At the HSE06 hybrid DFT level, Ta2O5 [P4/nmm] shows a formation energy of -2.88 eV per atom. In the lab, Ta2O5 (phase not stated) shows a formation enthalpy of -489 kcal/mol (298 K).
According to G0W0 from r²SCAN, orthorhombic TaO2F (tantalum dioxyfluoride) [Imma] has a least direct gap by G0W0 from r2SCAN of 5.04 eV and an excess of the least direct gap over the band gap by G0W0 from r2SCAN of 0.00 eV. As measured, TaO2F (perovskite-type with empty A site, Pm-3m) has a band gap of 4.1 eV (powder, diffuse reflectance).
According to r2SCAN meta-GGA, orthorhombic titanium bismuth oxide (Ti2BiO) [Cmmm] has a formation energy of -1.42 eV per atom.
At the r2SCAN meta-GGA level, rhombohedral Ta2CCl [R-3m] shows a net magnetic moment of 0.00 μB per atom.
At the an estimate of Ce³⁺'s light (r²SCAN+U ΔSCF and a learned potential's force constants, scaled to measurement) level, CsRb3Lu4O8 [R-3m] shows an estimated energy of Ce³⁺'s 5d-4f emission of 1.79 eV.
At the r²SCAN+U+rVV10 level, monoclinic copper scandium oxide (Cu3ScO6) [C2/m] shows a formation energy of -1.24 eV per atom.
According to r²SCAN+rVV10, the tetragonal InMg2PN4(001) surface [I-42m] (remark: may be polar) has a surface energy of 2.50 J/m².
At the r²SCAN, from the Fermi surface level, orthorhombic ordered Hf0.5Zr0.5Ni [Pmc2_1] shows a mean plasma frequency of 3.20 eV.
At the r2SCAN meta-GGA level, monoclinic scandium hafnium titanium nitride (ScHf6TiN10) [Cm] shows a net magnetic moment of 0.00 μB per atom.
According to r²SCAN+U ΔSCF, scaled to measurement, rhombohedral GdI3 (gadolinium iodide) [R-3] has an estimated energy of Ce³⁺'s lowest 4f-5d absorption of 2.98 eV.
At the HSE06 hybrid DFT level, rhombohedral N6H24Tl3Mg8OsF27 [R-3] shows a volume of 9.0 Å³ per atom.
According to r²SCAN+rVV10, orthorhombic rubidium sodium arsenide (RbNa2As) [Pmmn] has a density of 2.76 g/cm³, an energy above competing phases of 13 meV/atom and a cohesive energy of 2.04 eV/atom.
At the r2SCAN meta-GGA level, monoclinic Hg2Mg2Ag3Tl5Na2S14 [P2_1] shows a net magnetic moment of 0.00 μB per atom.
At the r2SCAN meta-GGA level, monoclinic Ti7C6N [C2/m] shows a density of 4.98 g/cm³, an energy above competing phases of 0 meV/atom, a cohesive energy of 7.09 eV/atom and a states at Fermi level of 0.16 per eV per atom.
According to r2SCAN meta-GGA, SrLu5Al5SiO18 [P21] has a bulk modulus of 213 GPa.
At the r2SCAN meta-GGA level, rhombohedral Ti8Si3N10 [R3m] shows a volume of 10.4 Å³ per atom.
According to r²SCAN+rVV10, GaOF [Pmmn] has a net magnetic moment of 0.00 μB per atom.
According to GW (G0W0 from r²SCAN), Be2C [Fm-3m] (start: r²SCAN) has a calculated band gap of 2.22 eV.
According to r²SCAN+rVV10, orthorhombic yttrium gallium telluride (Y2GaTe) [Cmcm] has a net magnetic moment of 0.04 μB per atom.
According to HSE06 hybrid DFT, tetragonal zinc cobalt selenide (Zn3CoSe4) [P-4m2] has a calculated least direct gap of 2.95 eV and a calculated band gap with spin-orbit coupling of 2.94 eV.
At the r²SCAN+U level, the rhombohedral MoTeO6(01-12) surface [R-3] (on: anion) shows an adsorption energy of H on an anion of -1.01 eV.
According to r2SCAN meta-GGA, trigonal magnesium zirconium mercury boride (MgZrHgB3) [P-3m1] has a density of 7.52 g/cm³, an energy above competing phases of 50 meV/atom, a cohesive energy of 4.98 eV/atom and a states at Fermi level of 0.18 per eV per atom.
At the HSE06 with spin-orbit coupling where it matters, at 300 K level, tetragonal calcium cadmium oxide (Ca4CdO5) [I4/m] shows a density-of-states mass of the electrons in HSE06 of 0.41 mₑ.
According to r²SCANh, triclinic Bi4Ge5HO17B [P1] has a formation energy of -1.62 eV per atom.